Computed values

GaCo3Mg2 [R-3m], under biaxial strain of +1% in the (0001) plane by PBEsol+SOC => net magnetic moment 0.63 μB/atom
EuMg2As2 [P-3m1], (0001)-plane biaxial strain: -1.5%, cell clamped out of plane by r2SCAN meta-GGA => net magnetic moment 1.40 μB/atom
AlV6Ge [Pm-3] by r2SCAN meta-GGA (remark: doubtful) => net magnetic moment 0.32 μB/atom
FeVO3 [R3c] by DFT-LDA (remark: doubtful) => net magnetic moment 0.60 μB/atom; vs measured: FeVO3 (phase not stated): saturation moment per atom 0.03 μB (4.2 K, at 11 kG, weak net moment, vibrating coil magnetometer)
CuBrCl [P2/m] by rVV10 => net magnetic moment 0.15 μB/atom
VWO4 [Imm2] by HSE06 hybrid DFT => net magnetic moment 0.50 μB/atom
RuPdF6 [R-3] by r2SCAN meta-GGA (remark: doubtful: two programs disagree under PBEsol) => net magnetic moment 0.00 μB/atom
Mn2CoSn [F-43m], +2% biaxial strain in the (111) plane, other dimensions held by HSE06 hybrid DFT (remark: doubtful: the run may have ended in a false, metastable or unconverged electronic or spin state) => net magnetic moment 2.35 μB/atom; vs measured: unstrained Mn2CoSn (F-43m): saturation moment per atom 0.745 μB (polycrystal, 5 K, SQUID)
MgMnPd4Au2N2 [I4/mmm] by r2SCAN meta-GGA (remark: not the ground state) => net magnetic moment 0.37 μB/atom
InMn [P4/mmm] by DFT-LDA => net magnetic moment 1.26 μB/atom
CdFeRhSc [I-4m2] by HSE06 hybrid DFT (remark: doubtful: it relaxed to a cell whose proportions differ from the given one's by over 8%) => net magnetic moment 0.63 μB/atom
CrC [Fm-3m] by SCAN => net magnetic moment 0.94 μB/atom
InCdMoF6 [P312] by LAK => net magnetic moment 0.33 μB/atom
Mo2CaO4 [I41/amd], uniaxial strain ε = +1.2% along [100] by SOGGA11 => net magnetic moment 0.00 μB/atom
Heusler Ru2VSi by LAK (remark: not the ground state) => net magnetic moment 0.25 μB/atom
InAl3Mn4 [I4/mmm] by r2SCAN meta-GGA => net magnetic moment 1.48 μB/atom